DFT results

MgYCu₂ intermetallic (space group Fm3̄m), (110) surface, 11.6 Å thin film by rev-vdW-DF2 → average DOS within approximately ±0.2 eV of the Fermi level 0.806 states/eV per atom
Ba2CuN2 (space group I4/mmm) by r2SCAN+SOC → average DOS within approximately ±0.2 eV of the Fermi level 0.725 states/eV per atom
Y₃PTe₂ (space group P3̄m1), (101̄0) surface, 3.6 Å thin film by PBEsol (remark: doubtful) → average DOS within approximately ±0.2 eV of the Fermi level 0.773 states/eV per atom
Hf₃TiPd₂ intermetallic (space group P4mm), (110) surface, 4.6 Å thin film by r2SCAN+SOC → average DOS within approximately ±0.2 eV of the Fermi level 1.049 states/eV per atom
YRuCo2Ga4 (space group R-3m) by LDA → average DOS within approximately ±0.2 eV of the Fermi level 0.546 states/eV per atom
TiNb₇ intermetallic (space group I4/mmm) by OFR2 → average DOS within approximately ±0.2 eV of the Fermi level 1.654 states/eV per atom
Ba₄Mg₃Ag intermetallic (space group P4/mmm), (110) surface, 8.9 Å thin film by HSE06 → average DOS within approximately ±0.2 eV of the Fermi level 0.960 states/eV per atom
Y₆Rh₅Cu intermetallic (space group Cmmm), (010) surface, 14.3 Å thin film by PBEsol → average DOS within approximately ±0.2 eV of the Fermi level 0.590 states/eV per atom
YPtAl intermetallic (space group Pnma), (010) surface, 6.6 Å thin film by vdW-DF2 → average DOS within approximately ±0.2 eV of the Fermi level 0.869 states/eV per atom
tantalum iron germanide (TaFeGe) (space group P6̄2m), (101̄0) surface, 21.4 Å thin film by PBEsol → average DOS within approximately ±0.2 eV of the Fermi level 0.717 states/eV per atom, electron spin polarization in an energy window around E_F -8.27 %, maximum site-projected spin moment 2.364 μ_B
RuNi₂Cu intermetallic (space group P6̄m2), (112̄0) surface, 6.4 Å thin film by PBEsol → average DOS within approximately ±0.2 eV of the Fermi level 1.577 states/eV per atom
TaNb₉ intermetallic (space group P4/mmm), (101) surface, 9.6 Å thin film by r2SCAN+D3(BJ) → average DOS within approximately ±0.2 eV of the Fermi level 1.060 states/eV per atom
InGa3, (100) film, about 8 Å thick ({110} on the underlying tetragonal axes), with Pd for the outermost Ga by PBEsol → average DOS within approximately ±0.2 eV of the Fermi level 0.431 states/eV per atom
La2RhSn4 (space group Amm2), (110) surface, 8.1 Å film by LDA → average DOS within approximately ±0.2 eV of the Fermi level 0.690 states/eV per atom
TaWMo intermetallic (space group Fmm2), (100) surface, 7.9 Å thin film by PBEsol → average DOS within approximately ±0.2 eV of the Fermi level 0.990 states/eV per atom
RuIn₃ intermetallic, film with its surfaces parallel to the (100) planes, ≈7 Å thick, In → Ga substitution at the outermost In sites by BEEF-vdW → average DOS within approximately ±0.2 eV of the Fermi level 0.345 states/eV per atom
Hf₂VS₄Se₂ (space group C2/m), ultrathin sheet, 1-layer by LDA → average DOS within approximately ±0.2 eV of the Fermi level 0.516 states/eV per atom, electron spin polarization in an energy window around E_F 91.94 %, maximum site-projected spin moment 1.024 μ_B
HfNbPd, (100) film, about 8 Å thick (on the ordered crystal's own axes), with Ni for the outermost Pd by PBEsol → average DOS within approximately ±0.2 eV of the Fermi level 0.964 states/eV per atom
CaYRh₂ intermetallic (space group P4/mmm) by PBEsol → average DOS within approximately ±0.2 eV of the Fermi level 0.373 states/eV per atom, average Fermi velocity 7.551 10⁵ m/s, Hill-averaged shear modulus G_H 37.78 GPa, modulus of elasticity (Hill average) 99.70 GPa, C11 147.5 GPa, C12 71.86 GPa
Ti₃GaAl₂ intermetallic, film with its surfaces parallel to the (100) planes, film thickness ca. 8 Å, Miller indices {112} referred to the underlying tetragonal lattice by r²SCAN → average DOS within approximately ±0.2 eV of the Fermi level 1.077 states/eV per atom
cobalt boride (Co₂B) (space group I4/mcm) by HISS → average DOS within approximately ±0.2 eV of the Fermi level 0.225 states/eV per atom, electron spin polarization in an energy window around E_F -7.37 %, maximum site-projected spin moment 1.765 μ_B [experiment: ordered moment = 0.81 μB (single crystal, for Co, magnetometry)]
Sc₃GeS₂ (space group Immm), (001) surface, 16.7 Å thin film by r2SCAN+SOC → average DOS within approximately ±0.2 eV of the Fermi level 0.352 states/eV per atom
AgF (space group P63/mmc) by PBEsol → average DOS within approximately ±0.2 eV of the Fermi level 0.338 states/eV per atom, average Fermi velocity 1.369 10⁵ m/s
HfFeGe (space group I4/mmm) by optB86b-vdW → average DOS within approximately ±0.2 eV of the Fermi level 0.606 states/eV per atom, electron spin polarization in an energy window around E_F -2.89 %, maximum site-projected spin moment 2.017 μ_B
MoIr3 (space group P63/mmc) by HSE06 → average DOS within approximately ±0.2 eV of the Fermi level 0.474 states/eV per atom
Rh₂NiAl intermetallic (space group Fm3̄m), (110) surface, 10.4 Å thin film by HISS → average DOS within approximately ±0.2 eV of the Fermi level 0.215 states/eV per atom, electron spin polarization in an energy window around E_F -21.77 %, maximum site-projected spin moment 1.427 μ_B
Ca₂PdAu intermetallic (space group P2₁/m), (010) surface, 6.7 Å thin film by r²SCAN → average DOS within approximately ±0.2 eV of the Fermi level 0.552 states/eV per atom
cobalt silicide (Co₃Si) (space group Cmcm), (100) surface, 9.3 Å thin film by PBEsol → average DOS within approximately ±0.2 eV of the Fermi level 1.033 states/eV per atom, electron spin polarization in an energy window around E_F -45.90 %, maximum site-projected spin moment 1.485 μ_B
Ta₄Mo intermetallic, film with its surfaces parallel to the (100) planes, film thickness ~11 Å, {210}-oriented with respect to the parent cubic axes, Ni in place of the outermost Ta by PBEsol → average DOS within approximately ±0.2 eV of the Fermi level 1.044 states/eV per atom
MgIn₈ intermetallic (space group I4/mmm), (001) surface, 9.8 Å thin film by r2SCAN+SOC (remark: doubtful) → average DOS within approximately ±0.2 eV of the Fermi level 0.369 states/eV per atom
TaW (space group Fd-3m) by LDA → average DOS within approximately ±0.2 eV of the Fermi level 0.708 states/eV per atom, average Fermi velocity 6.879 10⁵ m/s
Nb5S4 (space group I4/m), (101) surface, 6.2 Å film by PBEsol → average DOS within approximately ±0.2 eV of the Fermi level 0.616 states/eV per atom